DFT results

r2SCAN predicts that AlPdCaSi2 (I-4m2, no. 119) has a net magnetic moment of 0.00 μB/atom.

HSE06 gives SbB3O6 (R3, no. 146) a net magnetic moment of 0.00 μB/atom.

In experiments on WO3 (P21/c), the volume is 13.22 Å³/atom (diffraction). r²SCAN+U gives WO3 (P2/c, no. 13) a volume of 14.3 Å³/atom.

r²SCANh gives Bi8Ga14TiRuO36 (P2) a volume of 13.0 Å³/atom.

r2SCAN gives TmLu3Al8 (R3m) a formation energy of -0.55 eV/atom.

r2SCAN gives IrPt6CuSi4 (P-42m) a volume of 15.1 Å³/atom.

r2SCAN predicts that the (019) surface of Ba3AgCdS3F3 (Pmm2) (remark: may be polar) has a surface energy of 0.65 J/m2.

r2SCAN predicts that Al2Ga4AuAg2Li3O12(201) surface (C2/m, no. 12) (remark: may be polar) has a surface energy of 1.14 J/m2.

PBEsol gives cubic WNaO3 a bulk modulus of 226 GPa.

r2SCAN predicts that ScCsS2 (P3121, no. 152) has a formation energy of -1.86 eV/atom.

r2SCAN gives the (20-1) surface of HfTa3N6 (P21/m) a surface energy of 1.37 J/m2.

r2SCAN predicts that a neutral N vacancy (V_{N}) in B9C3N8 (R-3m, no. 166) has a change of the net moment by a vacancy of 0.00 μB.